Compound; Symmetry; System; Functional; Remark; Result; experiment
LaBiO2I2; P4mm, no. 99; -; DD-r2SCANH with spin-orbit coupling; -; theoretical band gap 2.32 eV; -
Ba4SnS5; I4, no. 79; -; hybrid DFT (HSE06); -; theoretical band gap 2.53 eV; -
In3Te4; P-3m1, no. 164; -; r2SCAN+rVV10; -; exfoliation energy 16.3 meV/Å²; -
O3-type sodium chromium disulfide; -; -; r2SCAN+rVV10; -; "elongation of the equilibrium shape 1; flatness of the equilibrium shape 1.017; share of the equilibrium shape on its main form of face 84 %; mean surface energy of the equilibrium shape 0.70 J/m²; formation energy of a 5 nm particle -1.168 eV per atom; sphericity of the equilibrium shape 0.84"; -
Ba3Sn2As4; P2_1/c, no. 14; -; r2SCAN+rVV10; -; "density 5.34 g/cm³; energy above competing phases -30 meV/atom; cohesive energy 3.89 eV/atom"; -
Ba2Sr2As2O; I4/mmm, no. 139; -; r2SCAN+rVV10; -; net magnetic moment 0.00 μB/atom; -
scandium monobromide (ScBr); R-3m, no. 166; (0001) surface; r2SCAN+D4; -; work function 4.01 eV; -
RhGeTe4; P2/m, no. 10; -; r2SCAN+rVV10; -; "density 7.52 g/cm³; energy above competing phases 25 meV/atom; cohesive energy 3.57 eV/atom; states at Fermi level 0.37 per eV per atom"; -
Zr6GaC4; Cmcm, no. 63; -; DFT (r2SCAN); -; "shear modulus 122 GPa; Young's modulus 297 GPa"; -
Ni7MoO16; P-1, no. 2; -; r2SCAN+U+rVV10; -; "density 5.22 g/cm³; energy above competing phases 258 meV/atom"; -
chalcopyrite BeGeP2; -; -; HSE06 with spin-orbit coupling where it matters, averaged at 300 K, over all directions; -; mean hole mass in HSE06 0.44 mₑ; -
TiCo2B4; Immm; -; DFT (r2SCAN); -; volume 8.0 Å³/atom; -
MgGa3As3Te; R3m, no. 160; -; r2SCAN+rVV10; -; formation energy -0.46 eV/atom; -
Hf2ZrGeO8(001) slab; I-42m, no. 121; -; band alignment (HSE06, as a correction to r2SCAN); -; "barrier for electrons from cubic SiC by HSE06 1.62 eV; barrier for holes from cubic SiC by HSE06 2.20 eV; limiting barrier from cubic SiC by HSE06 at the most stable face 1.62 eV"; -
beta-lutetium pyrosilicate; -; -; r2SCAN+U ΔSCF, scaled to measurement; -; estimated energy of Ce³⁺'s lowest 4f-5d absorption 3.52 eV; -
HfNiAs; Pnma; -; DFT (r2SCAN); -; formation energy -0.84 eV/atom; -
GaNbO3; C2/m, no. 12; -; hybrid DFT (HSE06); -; "theoretical least direct gap 2.63 eV; theoretical band gap with spin-orbit coupling 2.41 eV"; -
MgZnSeS; Pna2_1, no. 33; -; r2SCAN+rVV10; -; formation energy -1.21 eV/atom; -
CaGdMg2; P4/mmm; (103) surface; r2SCAN+rVV10; -; work function 3.32 eV; -
MgNi2Pt9(113) slab; P4/mmm, no. 123; -; RPBE; -; "adsorption energy of O by RPBE 0.90 eV; adsorption energy of OH by RPBE 0.20 eV; adsorption energy of O less that of OH by RPBE 0.70 eV"; -
SrCa(O2)2; P4/mmm, no. 123; -; hybrid DFT (HSE06); -; theoretical band gap 4.78 eV; -
HgCd3; P6_3/mmc, no. 194; -; r2SCAN+rVV10; -; net magnetic moment 0.00 μB/atom; -
Tl2Mg3Cl8; C2/m, no. 12; -; r2SCAN+rVV10; -; formation energy -1.90 eV/atom; -
BaCuBi; P6_3/mmc, no. 194; -; r2SCAN+rVV10; -; "density 7.48 g/cm³; energy above competing phases 60 meV/atom; cohesive energy 3.63 eV/atom; states at Fermi level 0.03 per eV per atom"; -
VCo2B4; Immm, no. 71; -; DFT (r2SCAN); -; "elongation of the equilibrium shape 1.04; flatness of the equilibrium shape 1.01; mean surface energy of the equilibrium shape 2.67 J/m²; formation energy of a 5 nm particle -0.342 eV per atom; sphericity of the equilibrium shape 0.90"; -
Ag2HgSnSe3S; Cm; (001) surface; r2SCAN+rVV10; -; surface energy 0.34 J/m2; -
Fe3Co7; C2/m; (31-2) surface; DFT (r2SCAN); -; work function 4.86 eV; -
La2Au3In5; Cmc2_1, no. 36; -; DFT (r2SCAN); -; "density 9.98 g/cm³; energy above competing phases -4 meV/atom; cohesive energy 3.69 eV/atom; states at Fermi level 0.42 per eV per atom"; -
SrV4O9; P4/n, no. 85; -; r2SCAN+U; -; volume 13.3 Å³/atom; volume 13.19 Å³/atom (diffraction)
Ni2Mo3Se4; P-1, no. 2; -; DFT (r2SCAN); the magnetic order is undecided; "largest atomic moment 1.01 μB; magnetisation 0.16 T; size of the spin polarisation at Fermi level 36 %; lead of parallel spins over the best other order 1 meV per magnetic atom"; -
V2InN(0001) slab; P6_3/mmc, no. 194; -; DFT (PBEsol); -; work function 4.32 eV; -
Ti3NbC2; R-3m, no. 166; -; DFT (r2SCAN); -; bulk modulus 159 GPa; -